Simulation summary

compound  expt.  method  lattice constant a [Å]
Heusler MnRu2Si  a = 5.887 Å (powder)  HSEsol  5.844